According to optB88-vdW, orthorhombic CSi3 (Fmm2) has a density of states N(E) averaged over approximately EF ± 0.2 eV of 0.061 states/eV per atom.

According to PET-OMAD-S (machine-learned potential), rhombohedral ordered Ge0.2Si0.8 (R3m) (-2% uniaxial strain parallel to [0001]) has a volume of 20 Å³/atom.

According to r2SCAN, beta-Si3N4 has a computed energy gap of 5.0 eV. In the lab, Si3N4 (amorphous) shows a band gap of 5.0 eV (298 K).

According to PBEsol, NbCrPb (P-62m) has a density of states N(E) averaged over approximately EF ± 0.2 eV of 0.841 states/eV per atom, a spin polarization near the Fermi level of -14.89 % and a largest local spin magnetic moment μ_spin of 2.453 μB.

According to PBE+D3(BJ), Na6AsBi (P-6m2) has a ΔHf of -0.4 eV atom⁻¹.

According to PBE, CoTiNiAl (Pmmm) has a density of states N(E) averaged over approximately EF ± 0.2 eV of 0.778 states/eV per atom and an avg. Fermi velocity vF of 3.359 10⁵ m/s.

At the PBEsol+D3(BJ) level, trigonal Au3RbSe2 (P-3m1) shows a computed min. direct gap of 1.387 eV.

At the PET-OMat-S (machine-learned potential) level, cubic ordered Mo0.5W0.5Co2 (F-43m) shows a polycrystalline P-wave velocity of 5.646 km s⁻¹, a speed of sound (shear waves, polycrystal) of 3.223 km s⁻¹ and a θD from elastic constants of 465.9 K.

At the PBE level, orthorhombic In6SbBi5 (Pmm2) (remark: doubtful) shows a density of states N(E) averaged over approximately EF ± 0.4 eV of 0.300 states/eV per atom.

At the LDA level, 3R-MoSSe (R3m) shows a volume of 18 Å³/atom.

At the PBE level, GaAlAsSb (R3m) shows a Hill shear modulus of 34.71 GPa, a Young's modulus E in the Hill approximation of 85.90 GPa, a c11 of 106.8 GPa, a c12 of 31.32 GPa and a c13 of 24.94 GPa.

According to RPBE, Sr2HfRuO6 (I4/m) (-1% biaxial strain in the (100) plane) has a density of states N(E) averaged over approximately EF ± 0.2 eV of 0.283 states/eV per atom, a spin polarization near the Fermi level of -98.96 %, a largest local spin magnetic moment μ_spin of 1.368 μB, an E(ε) − E(0) of 2.504 meV per atom and a mean biaxial stress (tension positive) of -3.021 GPa.

At the GFN1-xTB (tight binding) level, monoclinic Ga2AlP3 (Cc) shows a lowest q = 0 optical phonon frequency ν_opt (minus sign if imaginary) of 75.30 1/cm.

At the HSE06@PBE level, orthorhombic SnS (Pnma) (-2% uniaxial strain parallel to [001]) shows a computed min. direct gap of 1.239 eV. Measurements on unstrained SnS (alpha-SnS, orthorhombic Pnma) find a smallest direct gap of 1.3 eV (single crystal, 300 K, spectroscopic ellipsometry).

At the HSE06 level, cubic YCl (Pm-3m) shows a computed energy gap of 0.0 eV.

At the PBE0 level, trigonal ZrHf2Se6 (P-3m1) (under biaxial strain of +1.2% in the (0001) plane) shows a computed energy gap of 1.5 eV.

According to LDA, CsCl (Pm-3m) (-4.5% biaxial strain in the (110) plane, other dimensions held) has an avg. NN distance rNN of 3.288 Å, a shortest Cs–neighbor distance in the first coordination shell of 3.288 Å and a longest Cs–X distance (X = first-shell neighbor) of 3.392 Å.

According to PBEsol, a 2D sheet of SnSeTe (+2.4% in-plane biaxial strain) has a lowest q = 0 optical phonon frequency ν_opt (minus sign if imaginary) of 79.51 1/cm.

According to Stillinger-Weber (force field), a 2D sheet of ordered W0.5Mo0.5Se2 (-1.6% in-plane biaxial strain) has an E(ε) − E(0) of 7.582 meV per atom and an average in-plane stress (tensile positive) of -2.489 N/m.

According to PBE, tetragonal ZrBa2Si2O8 (P4bm) (under biaxial strain of +1.5% in the (001) plane) has an electron effective mass of 0.50 m0.

At the LDA level, MnVSb2Br2 (Pm) (remark: doubtful: the cell isn't fully relaxed) shows a computed energy gap of 0.0 eV.

According to PET-OMAD-S (machine-learned potential), orthorhombic NbTi2CN2 (Amm2) has a compression modulus of 256 GPa.

According to PET-OMat-S (machine-learned potential), hexagonal Pt2Cu3La (P6/mmm) (+1.6% uniaxial strain parallel to [1-100]) has a volume of 17 Å³/atom.

According to PBE+D3(BJ), rhombohedral PtTe (R-3m) (under biaxial strain of +1% in the (0001) plane) has a strain perpendicular to the (0001) plane of -1.245 %.

At the HSE03 level, Bi2O3 (R-3c) shows a computed min. direct gap of 3.490 eV. Experimentally, Bi2O3 (β, tetragonal, P-421c) has a band gap of 2.58 eV.

According to PBEsol+D3(BJ), trigonal ordered GaP0.25As0.375Sb0.375 (P3m1) (remark: doubtful: it includes the strain energy of another functional's geometry) has a ΔHf of -0.1 eV atom⁻¹.

At the LDA level, 2H-WTe2 (P63/mmc) shows a computed energy gap of 0.7 eV. When WTe2 (1T' monolayer, Pmn21) is measured, the band gap is 0.06 eV (monolayer, film, ARPES).

At the MACE-MPA-0+D3(BJ) (machine-learned potential) level, trigonal ordered Mg0.5Cd0.5Te (P3m1) shows a volume of 34 Å³/atom.

At the PBE level, hexagonal TiCaN2 (P-6m2) (fixed SrTiN2 cell) shows an avg. NN distance rNN of 2.285 Å and a ⟨d⟩ from the Ca site to its 5 NNs of 2.314 Å.

According to MACE-MPA-0 (machine-learned potential), tetragonal BaGeO2S (P4/mmm) has a ΔHf of -1.5 eV atom⁻¹.

According to PBEsol, triclinic Au4Co (P-1) has a ρ of 17.72 g/cm3, an avg. NN distance rNN of 2.775 Å, a lattice constant a of 3.935 Å, a b of 4.896 Å, a unit cell dimension c of 4.902 Å and a ⟨d⟩ from the Au site to its 12 NNs of 2.824 Å.

At the HSE06@PBE level, tetragonal Al7YN8 (P4/mmm) shows a computed min. direct gap of 1.675 eV.